DFT results

Formula  Symmetry  Case  Theory  Result  experimental value
SnGe<sub>8</sub>C  Cm, No. 8  -  r²SCAN  lattice constant a 6.832 Å; unit cell dimension b 3.945 Å; unit cell dimension c 16.36 Å  -
EuPtGe<sub>3</sub>  I4mm, No. 107  -  PBEsol  lattice constant a 4.446 Å; unit cell dimension c 9.935 Å; ρ 9.554 g/cm^3; average nearest-neighbor distance ⟨d<sub>NN</sub>⟩ 2.612 Å; minimum interatomic distance 2.423 Å  a = 4.463, c = 10.062 Å (293 K, Guinier powder XRD)
HfZn<sub>3</sub>Ga<sub>3</sub>  R-3m, No. 166  lead dopant on a gallium site, substituted fraction x = 1/12  r²SCAN  lattice constant a 5.560 Å; unit cell dimension c 14.21 Å; avg. dopant–NN distance (10 neighbors) 2.923 Å; change in cell volume per atom 2.165 %  -
WSnO4  P213  -  r²SCAN  lattice constant a 7.348 Å  a = 7.299 Å
BaCaZnSb<sub>2</sub>  Cmc2<sub>1</sub>, No. 36  bismuth dopant on an antimony site (8-fold site), substituted fraction x = 1/12  r²SCAN  lattice constant a 4.666 Å; unit cell dimension b 18.36 Å; unit cell dimension c 7.428 Å; avg. dopant–NN distance (8 neighbors) 3.215 Å; change in cell volume per atom 0.437 %  -
ordered Cd<sub>0.5</sub>Hg<sub>0.125</sub>Zn<sub>0.375</sub>Se  P3m1, No. 156  arsenic dopant on a selenium site (site 4 of 8), substituted fraction x = 1/24  r²SCAN  lattice constant a 4.190 Å; unit cell dimension c 27.93 Å; avg. dopant–NN distance (4 neighbors) 2.530 Å; change in cell volume per atom -0.149 %  -
Rh3NiAl2  P4/mmm  -  r²SCAN  lattice constant a 2.970 Å; unit cell dimension c 8.842 Å; ρ 8.971 g/cm^3; average nearest-neighbor distance ⟨d<sub>NN</sub>⟩ 2.554 Å; average bond length from Ni to its 14 closest atoms 2.727 Å  -
In<sub>2</sub>GaTe<sub>2</sub>Se  Imm2, No. 44  -  r²SCAN  lattice constant a 4.259 Å; unit cell dimension b 6.026 Å; unit cell dimension c 12.67 Å; ρ 6.469 g/cm^3; average nearest-neighbor distance ⟨d<sub>NN</sub>⟩ 2.946 Å; minimum interatomic distance 2.880 Å  -
SnPtGe  F-43m, No. 216  -  r²SCAN  lattice constant a 6.268 Å; ρ 10.43 g/cm^3; average nearest-neighbor distance ⟨d<sub>NN</sub>⟩ 2.714 Å; minimum interatomic distance 2.714 Å  -
Y<sub>6</sub>In<sub>2</sub>CO  Fm-3m, No. 225  sulfur dopant on an oxygen site, substituted fraction x = 1/4  r²SCAN  lattice constant a 9.785 Å; avg. dopant–NN distance (6 neighbors) 2.571 Å; change in cell volume per atom 3.231 %  -
BaSbAs<sub>2</sub>  C2/m, No. 12  -  r²SCAN  lattice constant a 10.39 Å; unit cell dimension b 8.050 Å; unit cell dimension c 6.295 Å; ρ 5.597 g/cm^3; average nearest-neighbor distance ⟨d<sub>NN</sub>⟩ 2.725 Å; β angle of the conventional unit cell 112.8 degrees  -
1T-hafnium ditelluride  -  tin dopant on a tellurium site, substituted fraction x = 1/18  r2SCAN+D3(BJ)  lattice constant a 3.939 Å; unit cell dimension c 6.686 Å; avg. dopant–NN distance (3 neighbors) 2.975 Å; change in cell volume per atom -2.281 %  -
IrRh6Co7  P3m1  -  PBEsol  lattice constant a 2.619 Å; unit cell dimension c 28.87 Å  -
Ga6Se5S  -  Te substituting for Se (site 4 of 5) in a sheet, 1 in 15  r²SCAN  lattice constant a 3.760 Å; unit cell dimension b 19.53 Å; out-of-plane distance between the outermost atoms 5.014 Å; avg. dopant–NN distance (3 neighbors) 2.626 Å; areal strain based on area per atom 0.956 %  -
Pb<sub>2</sub>Cd<sub>2</sub>SnSe<sub>5</sub>  R-3m, No. 166  -  HSE06  lattice constant a 4.217 Å; unit cell dimension c 51.28 Å; ρ 7.270 g/cm^3; average nearest-neighbor distance ⟨d<sub>NN</sub>⟩ 2.942 Å; minimum interatomic distance 2.873 Å  -
In<sub>5</sub>Ga<sub>2</sub>P<sub>5</sub>As<sub>2</sub>  Cm, No. 8  zinc dopant on an indium site (site 1 of 5), substituted fraction x = 1/15  r²SCAN  lattice constant a 7.112 Å; unit cell dimension b 4.108 Å; unit cell dimension c 23.66 Å; avg. dopant–NN distance (4 neighbors) 2.400 Å; change in cell volume per atom -1.313 %  -